When SnInNi in Cm is calculated with DFT (LDA), the V/N is 18.7 A^3/atom.
When FeNiSe$_{2}$ in P$\bar{4}$m2 is calculated with DFT (LDA) (remark: not the ground state), the total magnetic moment per atom is 0.31 μ_B/atom.
We ran hybrid DFT (HSE06) on a sheet of MnBi2S4 (+1% biaxial strain in its plane) and found that its total magnetic moment per atom is 0.71 μ_B/atom.
When a sheet of Sb2SeTe2 is calculated with DFT (PBE) (remark: doubtful), the ionization potential is 5.55 eV.
We ran PET-MAD-S 1.6 (machine-learned potential) on ordered Ge$_{0.25}$Si$_{0.75}$ in R3m (+4.5% biaxial strain in the (0001) plane, other dimensions held) and found that its lowest zone-center optical phonon frequency (negative if imaginary) is 102.9 cm⁻¹.
We ran DFT (PBE) on KSbSe$_{2}$ in P2/c and found that its V/N is 34.6 A^3/atom. As measured, KSbSe2 (P-1) has a volume of 30.48 Å³/atom (diffraction).
We ran DFT (r2SCAN) on Mg$_{3}$PAs in Cmme and found that its enthalpy of formation is -0.62 eV per atom.
When ordered Sn$_{0.2}$Ge$_{0.8}$Se$_{0.2}$Te$_{0.8}$ in R3m is calculated with rev-vdW-DF2, the V/N is 27.6 A^3/atom.
When NiIrSi$_{2}$ in Pmn2$_{1}$ is calculated with DFT (PBEsol), the V/N is 13.1 A^3/atom.
When ordered W$_{0.5}$Mo$_{0.5}$SSe in P$\bar{6}$m2 is calculated with GFN1-xTB (tight binding) (remark: doubtful: it relaxed to a cell whose proportions differ from the given one's by over 8%), the hole eff. mass (directional harmonic avg.) is 1.087 m₀, the Voigt–Reuss–Hill shear modulus is 33.04 GPa, the Hill-averaged Young's modulus is 82.70 GPa, the C$_{11}$ is 166.1 GPa and the C$_{12}$ is 30.74 GPa.
When ordered Ga$_{0.5}$Al$_{0.5}$P$_{0.25}$As$_{0.75}$ in Cm (+1% uniaxial strain along [100]) is calculated with DFT (r2SCAN), the average electron effective mass is 0.11 m₀.
When FePSe$_{3}$ in R$\bar{3}$ (-3.6% biaxial strain in the (0001) plane, other dimensions held) is calculated with vdW-DF-cx (remark: doubtful), the density of electronic states g(E) within roughly 0.2 eV on either side of the Fermi level is 0.428 states/eV per atom.
When WZ indium(III) phosphide is calculated with PET-OMat-S (machine-learned potential), the C$_{44}$ is 26.96 GPa, the ν$_{VRH}$ is 0.269, the theoretical Vickers hardness (H$_{v}$, empirical model) is 4.747 GPa, the longitudinal sound velocity v$_{l}$ (polycrystalline) is 4.661 km s⁻¹, the transverse sound velocity v$_{t}$ of the polycrystalline aggregate is 2.621 km s⁻¹ and the Debye temperature Θ$_{D}$ from the average sound velocity is 291.4 K. As measured, InP (F-43m) has a microindentation hardness of 4.1 GPa and a transverse speed of sound of 3.1 km/s. As measured, InP (zincblende, F-43m) has a Poisson's ratio of 0.37 (single crystal, 300 K, stress and strain within (111) plane, derived from measured elastic constants, ultrasound velocity), a longitudinal speed of sound of 5.13 km/s (300 K) and a Debye temperature of 321 K (0 K).
We ran PET-OMat-S (machine-learned potential) on Ni$_{4}$CaS$_{8}$ in R$\bar{3}$m (remark: not the ground state) and found that its V/N is 20.0 A^3/atom.
We ran MACE-MPA-0 (machine-learned potential) on Fe7Co in P-6m2 and found that its enthalpy of formation is 0.13 eV per atom.
We ran PET-OMat-S (machine-learned potential) on IrZrSi$_{2}$ in Pmn2$_{1}$ and found that its Voigt–Reuss–Hill shear modulus is 55.23 GPa, its Hill-averaged Young's modulus is 149.6 GPa, its ν$_{VRH}$ is 0.355, its longitudinal sound velocity v$_{l}$ (polycrystalline) is 5.195 km s⁻¹, its transverse sound velocity v$_{t}$ of the polycrystalline aggregate is 2.466 km s⁻¹ and its Debye temperature Θ$_{D}$ from the average sound velocity is 331.1 K.